nadorite (PbSbO2Cl): calculated and measured properties

Volume: calculated: PBE0 19.01 Å³/atom; AM05 18.81 Å³/atom; LDA 17.79 Å³/atom; PBE 19.71 Å³/atom; BEEF-vdW 19.99 Å³/atom; r²SCAN+rVV10 18.55 Å³/atom; r²SCAN 18.99 Å³/atom; PBEsol 18.42 Å³/atom; HSE06+D3 18.06 Å³/atom; MACE-MPA-0 (machine-learned potential) 19.96 Å³/atom; PET-OMat-S (machine-learned potential) 19.61 Å³/atom; MS0 19.08 Å³/atom; HSE06 19.05 Å³/atom; r²SCAN+U 18.99 Å³/atom | expt.: 18.69 Å³/atom (diffraction)
Density: calculated: r²SCAN+rVV10 7.1 g/cm³; PBEsol 7.17 g/cm³; r²SCAN 6.93 g/cm³; PBE 6.678 g/cm³; HSE06+D3 7.29 g/cm³; r²SCAN+U 6.93 g/cm³; HSE06 6.91 g/cm³ | expt.: 7.2 g/cm³ (nadorite); 7.02 g/cm³ (nadorite)